DFT results

Q: What does PBE give for AgVO$_3$ (silver vanadium oxide) (C2/c)?
A: The mean atomic volume is 16 A^3/atom.
In the lab, AgVO3 (C2/c) shows a volume of 14.08 Å³/atom (diffraction).

Q: What does rev-vdW-DF2 give for GeY$_2$Sb$_2$Te$_7$ (P3m1)?
A: The m$_e$* is 0.41 m0.

Q: What does PBE give for marcasite FeS2 (Pnnm)?
A: The mean atomic volume is 14 A^3/atom.
In experiments on it, the volume is 13.61 Å³/atom (diffraction).

Q: What does r2SCAN+D3(BJ) give for HfZr$_2$TiSe$_8$ (hafnium zirconium titanium selenide) (P2/m) (ε$_{biax}$ = -1% in the (100) plane)?
A: The mean atomic volume is 24 A^3/atom.